First-principles data

DFT-PBEsol predicts that cubic ZrAuGa in F-43m has a volume of 20.1 A^3/atom. SCAN+rVV10 predicts that trigonal NbMoS$_{3}$Se in P3m1 (-0.75% uniaxial strain along [11-20]) (remark: doubtful: the cell isn't fully relaxed) has a volume of 19.2 A^3/atom. DFT-HSE06 predicts that orthorhombic Rb$_{2}$PtS$_{2}$ in Immm has a volume of 26.6 A^3/atom. In the lab, it shows a volume of 26.33 Å³/atom (diffraction). mBEEF predicts that CuSnSb2 in Cmmm has a volume of 23.5 A^3/atom. DFT-PBEsol gives cotunnite HfO2 in Pnma (-2% uniaxial strain along [010]) a volume of 9.7 A^3/atom. Measurements on unstrained HfO2 (P21/c) find a volume of 11.53 Å³/atom (diffraction). PET-OMat-S (machine-learned potential) gives rhombohedral perovskite KNbO$_{3}$ a volume of 13.7 A^3/atom. In the lab, KNbO3 (P4mm) shows a volume of 12.98 Å³/atom (diffraction). HSEsol gives orthorhombic Y$_{2}$RuPtZn in Imm2 a volume of 19.6 A^3/atom. DFT-r2SCAN predicts that La4Pd3O8 in I4/mmm (+1.6% biaxial strain in the (001) plane) has a volume of 15.0 A^3/atom. MACE-MPA-0 (machine-learned potential) gives tetragonal La$_{4}$SnSe$_{3}$ in I4/mmm (-0.8% uniaxial strain along [100]) a volume of 30.1 A^3/atom. r2SCANh+SOC gives rhombohedral Ag$_{3}$VS$_{3}$Se in R3m a volume of 27.6 A^3/atom. DFT-HSE06 predicts that A15 Nb$_{3}$Si in Pm-3n (-0.5% uniaxial strain along [110]) (remark: doubtful: the cells may differ in a second way, such as a distortion that only some of them made, so their differences needn't come from the stated change) has a volume of 16.4 A^3/atom. In experiments on unstrained Nb3Si (Pm-3m), the volume is 18.79 Å³/atom (diffraction). DFT-PBEsol predicts that tetragonal CsRbK$_{2}$OI$_{2}$ in I4mm has a volume of 37.7 A^3/atom. SCAN+rVV10 gives cubic Sc$_{5}$AgSe$_{8}$ in F-43m a volume of 25.0 A^3/atom. EAM (force field) gives Zr4NiCo in I422 a volume of 18.0 A^3/atom. DFT-PBEsol predicts that CdPbSb2 in I-42d has a volume of 35.8 A^3/atom. mBEEF predicts that KLi2SbS4 in I-42m has a volume of 24.5 A^3/atom. DFT-PBEsol gives tetragonal NaClF in I4/mmm a volume of 17.0 A^3/atom. PET-OMAD-S (machine-learned potential) predicts that cubic NiS in F-43m has a volume of 15.2 A^3/atom. Experimentally, NiS (R3m) has a volume of 14.02 Å³/atom (diffraction). rVV10 gives WSTe in R3m (-1% biaxial strain in the (0001) plane) a volume of 22.1 A^3/atom. r2SCAN+SOC predicts that monoclinic BaAg$_{2}$SnS$_{2}$Te$_{2}$ in C2 has a volume of 30.1 A^3/atom. DFT-r2SCAN predicts that cubic Ca$_{3}$InO in Pm-3m (at 4 GPa) has a volume of 21.5 A^3/atom. DFT-PBEsol gives tetragonal ordered Cd$_{0.5}$Mg$_{0.5}$Te in P4/mmm a volume of 26.6 A^3/atom. DFT-r2SCAN gives trigonal ordered Mg$_{0.25}$Cd$_{0.75}$S in P3m1 a volume of 24.7 A^3/atom. PET-OMAD-S (machine-learned potential) gives monoclinic YInSe$_{3}$ in P2$_{1}$/m a volume of 28.5 A^3/atom.